Simulation summary

formula & symmetry & system & functional & remark & result & measured \\
\hline
TaNbCN & R3m, no. 160 & -1% biaxial strain in the (10-10) plane & PBEsol & - & mean atomic volume 10.7 A^3/atom & - \\
CoPd & Fd-3m, no. 227 & - & PET-OMat-S (machine-learned potential) & - & ΔE relative to the R-3m configuration -0.270 meV per atom & - \\
titanium (Ti) & Fm-3m, no. 225 & - & PBE & - & elastic stiffness c44 55.25 GPa; Poisson's ratio (Hill) 0.361; polycrystalline longitudinal sound velocity 5.788 km s⁻¹; transverse sound velocity vt of the polycrystalline aggregate 2.702 km s⁻¹; Debye temperature derived from elastic moduli 348.8 K & Ti (P63/mmc): Poisson's ratio = 0.31 (polycrystal, 298 K), longitudinal speed of sound = 6260 m/s (293 K); Ti (hcp, P63/mmc): Debye temperature = 420 K (determined near 4 K); Ti (phase not stated): transverse speed of sound = 3125 m/s (polycrystal, 293 K, isotropic, unbounded solid) \\
Mn2STe & Pm, no. 6 & - & PBE & - & magnetization M 0.00 μ_B/atom & - \\
Co2RuO4 & Imma, no. 74 & - & PBE & - & cell parameter a 5.557 Å; lattice constant b 5.957 Å; unit-cell parameter c 8.626 Å; ρ 6.581 g/cm³; average nearest-neighbour interatomic distance 1.953 Å; shortest Co–neighbor distance in the first coordination shell 1.936 Å & - \\
W3MoSe5Te3 & Pm, no. 6 & - & PBE+D3(BJ) & doubtful & harmonic average of the effective mass of holes over crystal directions 1.228 m0 & - \\
L11 PtPd & - & -1% biaxial strain in the (0001) plane & PBEsol & - & mean atomic volume 14.6 A^3/atom & - \\
iron(III) sulfide (Fe2S3) & R-3c, no. 167 & +1.5% uniaxial strain along [0001] & r2SCAN & doubtful & density of states within about 0.2 eV of the Fermi energy 0.287 states/eV per atom & - \\
SbInSe2Te & - & 2D sheet & PET-OMat-S+D3(BJ) (machine-learned potential) & - & min. optical phonon freq. at Γ (imag. as negative) 30.48 cm⁻¹ & - \\
HfSiN2 & P-6m2, no. 187 & - & rSCAN & - & theoretical band-gap energy 0.00 eV & - \\
Al2SeS & Pmn21 & -0.8% uniaxial strain along [100] & HSE06@PBE & - & theoretical smallest valence-to-conduction band gap at the same k-point 2.500 eV & - \\
MnCo3 & P63/mmc & - & PBEsol & doubtful: the run may have ended in a false, metastable or unconverged electronic or spin state & density of states within about 0.2 eV of the Fermi energy 1.622 states/eV per atom; spin polarisation near the Fermi level 45.02 %; largest local spin magnetic moment μ_spin 0.574 μ_B; energy per atom referenced to the Pmmm structure 1.54 meV per atom & Co0.75Mn0.25 (alloy, Fm-3m): ordered moment = 0.6 μB (for Co, average moment) \\
TaNbIr2 & P4/mmm & - & PBE & doubtful & mean carrier speed at the Fermi energy 5.303 10⁵ m/s & - \\
Hf2ZrSe6 & - & 2D sheet, +3% biaxial strain in its plane & PBE0@PBE & - & theoretical band-gap energy 2.35 eV & - \\
ScGa2Sb3Te9 & - & 2D sheet & PBEsol & - & average nearest-neighbour interatomic distance 2.851 Å; geometric thickness (center to center of the outermost atoms) 6.997 Å; cell parameter a 7.163 Å; mean bond length between the Sc site and its 6 nearest neighbours 2.906 Å & - \\
HZO (HfZrO4) & P-4m2, no. 115 & +0.8% uniaxial strain along [001] & HSE06@PBE & - & theoretical band-gap energy 6.30 eV & - \\
TiO2 & P3221 & - & rigid-ion Morse (force field) & - & mean atomic volume 19.2 A^3/atom & TiO2 (P42/mnm): volume = 10.41 Å³/atom (diffraction) \\
wurtzite GaN & P63mc & - & PET-OMat-S+D3(BJ) (machine-learned potential) & without LO-TO splitting & top zone-centre optical mode 684 cm⁻¹ & highest zone-centre phonon = 692 cm⁻¹ (300 K, inelastic x-ray scattering) \\
PtPd2NiSi4 & Pm, no. 6 & +1.5% biaxial strain in the (001) plane, other dimensions held & LDA & - & theoretical band-gap energy 0.00 eV & - \\
TaWCo6 & P-6m2, no. 187 & +1.2% uniaxial strain along [11-20] & PBEsol & - & unit-cell parameter c 4.068 Å; ρ 13.02 g/cm³; average nearest-neighbour interatomic distance 2.462 Å; shortest Co–neighbor distance in the first coordination shell 2.411 Å; longest Co–neighbour distance in the first coordination sphere 2.715 Å; average lateral strain -0.324 % & - \\
Hf2Zr2TiN5 & Immm & - & PBEsol & - & density of states within about 0.2 eV of the Fermi energy 0.329 states/eV per atom & - \\
hexagonal iron telluride & - & - & CHGNet 0.3.0 (machine-learned potential) & - & mean atomic volume 18.4 A^3/atom & volume = 17.67 Å³/atom (diffraction) \\
boron nitride (BN) & - & 2D sheet, +1.6% biaxial strain in its plane & PET-OMat-S+D3(BJ) (machine-learned potential) & - & min. optical phonon freq. at Γ (imag. as negative) 793.0 cm⁻¹ & - \\
K2RbBiCl6 & Fm-3m, no. 225 & - & r2SCAN & - & mean atomic volume 37.9 A^3/atom & - \\
hexagonal Na3Sb & P63/mmc & -0.75% biaxial strain in the (0001) plane & r2SCAN & - & harmonic average of the effective mass of holes over crystal directions 0.353 m0; E_strained − E_unstrained 0.634 meV per atom; average in-plane normal stress (+ tensile, − compressive) -0.473 GPa & - \\
Heusler Rh2MnSn & - & - & TPSS & - & ΔEf -0.49 eV/atom & - \\
indium monosulfide (InS) & I4/mcm, no. 140 & - & PBEsol & - & min. optical phonon freq. at Γ (imag. as negative) -44.30 cm⁻¹ & - \\
W2S3Te & P3m1, no. 156 & - & revPBE & doubtful: it includes the strain energy of another functional's geometry & ΔEf -0.48 eV/atom & - \\
MgZn2O3 & P3m1, no. 156 & P3m1 order with 33% unlike pairs & PBE & - & ΔE relative to the P63mc configuration -0.264 meV per atom & - \\
ZnFeO2 & P4/mmm, no. 123 & - & r2SCAN & - & density of states within about 0.2 eV of the Fermi energy 0.320 states/eV per atom; mean carrier speed at the Fermi energy 4.487 10⁵ m/s; spin polarisation near the Fermi level -57.26 %; largest local spin magnetic moment μ_spin 3.216 μ_B & - \\
Pd2Na & P63/mmc & -1.2% biaxial strain in the (0001) plane & PET-MAD-S 1.6 (machine-learned potential) & - & E_strained − E_unstrained 2.865 meV per atom; average in-plane normal stress (+ tensile, − compressive) -2.224 GPa & - \\
Zn6SSe5 & P3m1, no. 156 & - & LDA & - & CBM effective mass 0.12 m0 & - \\